Simulation summary

Calculations on MgSbSe2I (C2/m) with PBEsol+D3 (remark: doubtful: it includes the strain energy of another functional's geometry) yield a formation enthalpy of -0.86 eV per atom.
Calculations on ScCuHfSe4 (Imma) with DFT (PBEsol) yield a formation enthalpy of -1.21 eV per atom.
With DFT (r2SCAN), we obtain for tetragonal NiLaSb2 (P4/nmm) a V/N of 24.7 Å³/atom.
With SG4, we obtain for trigonal Hg3MgSSe3 (P3m1) a lowest Γ-point phonon frequency excluding acoustic modes (imaginary reported as negative) of 16.81 cm^-1.
With DFT (PBEsol), we obtain for orthorhombic AlCuTa (Imma) a Voigt–Reuss–Hill shear modulus of 115.3 GPa, an aggregate Young's modulus Y (VRH) of 286.0 GPa, a ν_VRH of 0.241, a vL (polycrystal) of 5.638 km s⁻¹, a polycrystalline transverse sound velocity of 3.295 km s⁻¹ and a θD from elastic constants of 449.7 K.
Calculations on Mo2RhNi (Pmmn) (+2.25% biaxial strain in the (001) plane, other dimensions held) with DFT (PBEsol) yield an average DOS within approximately ±0.2 eV of the Fermi level of 0.721 states/eV per atom, a strain energy of 25.58 meV per atom and an average in-plane normal stress (+ tensile, − compressive) of 12.98 GPa.
Calculations on cubic In3Na (Pm-3m) with DFT (r2SCAN) (remark: doubtful) yield an average DOS within approximately ±0.2 eV of the Fermi level of 0.509 states/eV per atom and a Fermi velocity averaged over the Fermi surface of 9.506 10⁵ m/s.
With SCAN+rVV10, we obtain for Xe (Fmmm) a V/N of 64.6 Å³/atom.
With rSCAN, we obtain for trigonal FeBaGeO6 (P312) a net spin moment of 0.22 μ_B/atom.
Calculations on CrCo2PdN (P4/mmm) (+2.4% uniaxial strain along [001]) with MS1 yield a V/N of 11.5 Å³/atom.
With DFT (PBEsol), we obtain for orthorhombic PbMgS2 (Pmc21) (remark: doubtful) an orientationally averaged effective hole mass (harmonic average) of 1.133 m₀.
Calculations on Ba2Sr2SnS5 (P1) (P1 order with 56% unlike pairs) with DFT (r2SCAN) (remark: doubtful) yield an orientationally averaged effective hole mass (harmonic average) of 0.658 m₀.
With PET-OMat-S (machine-learned potential), we obtain for Hg2Ge2PAs3 (C2) (+0.5% biaxial strain in the (001) plane) a V/N of 25.9 Å³/atom.
With DFT (PBEsol), we obtain for tetragonal HgPb2SeTe2 (I4/mmm) a computed Eg of 0.00 eV.
With BEEF-vdW, we obtain for orthorhombic Ga2Co3Ge (Cmmm) (spin-paired calculation) (remark: doubtful: it includes the strain energy of another functional's geometry) a relative energy (reference: run with ferromagnetic initial moments) of 37.78 meV per Co atom.
When unstrained AgSbS2 (C2/c) is measured, the volume is 23.17 Å³/atom (diffraction). Calculations on orthorhombic AgSbS2 (silver antimony sulfide) (Pnma) (biaxially strained by +0.5% in the (010) plane) with DFT (r2SCAN) yield a V/N of 24.0 Å³/atom.
Calculations on trigonal GaSc4YN6 (P3m1) (lattice fixed to that of YSc4InN6) with DFT (PBEsol) yield a Voigt–Reuss–Hill shear modulus of 92.39 GPa, an aggregate Young's modulus Y (VRH) of 234.1 GPa, an elastic stiffness coefficient c11 of 335.2 GPa, an elastic stiffness coefficient c12 of 102.7 GPa and an elastic stiffness coefficient c13 of 65.10 GPa.
With DFT (PBEsol), we obtain for SrCa2As2 (P-3m1) a bulk modulus K of 39 GPa.
Calculations on tetragonal Au6PNbS8 (P-4m2) (lattice fixed to that of Ag6PNbS8) with hybrid DFT (HSE06) yield a mean nearest-neighbour distance of 2.323 Å and a first-shell ⟨d⟩ at the Au site of 2.737 Å.
With PET-MAD-S 1.6 (machine-learned potential), we obtain for trigonal SnGe2STe2 (P-3m1) (at p = 2 GPa) a V/N of 25.1 Å³/atom.
Calculations on Sc4Ir3Pd (Cmmm) with DFT (r2SCAN) yield a theoretical density of 10.56 g/cm^3, a mean nearest-neighbour distance of 2.790 Å, a cell parameter a of 6.376 Å, a b-axis length of 13.36 Å, a c lattice constant of 3.184 Å and an Ir-site bond length averaged over the 8 nearest neighbours of 2.796 Å.
With DFT (PBEsol), we obtain for hexagonal Ga2PdPtZr2 (P-6m2) a bulk modulus K of 155 GPa.
With DFT (PBEsol), we obtain for trigonal Cu2Ni7 (P-31m) a bulk modulus K of 216 GPa.
Calculations on trigonal CuBaTeO6 (P312) with MACE-MPA-0 (machine-learned potential) yield a formation enthalpy of -1.44 eV per atom.